Computed values

[r2SCAN] Ni3Sn4 (R-3m): cell volume per atom = 18.2 Å³/atom [observed: Ni3Sn4 (C2/m): volume = 17.86 Å³/atom (diffraction)]
[r2SCAN] SmAsSe (P4/nmm): mean Bader effective charge Q_B of Sm = 1.78 e, mean Bader effective charge Q_B of As = -0.56 e, mean Bader effective charge Q_B of Se = -1.22 e
[r2SCAN] BaAgAuF6 (C2): ⟨V_Bader⟩(Ag) = 18.5 Å3, ⟨V_Bader⟩(Ba) = 25.1 Å3, ⟨V_Bader⟩(Au) = 16.3 Å3, ⟨V_Bader⟩(F) = 15.2 Å3
[r²SCAN+rVV10] C36H34N2NiO6 (P-1): elastic constant C44 = 9.3 GPa, elastic constant C55 = 8.3 GPa, elastic constant C66 = 11.5 GPa, elastic constant C14 = 0.0 GPa, elastic constant C15 = 0.0 GPa, elastic constant C16 = 2.7 GPa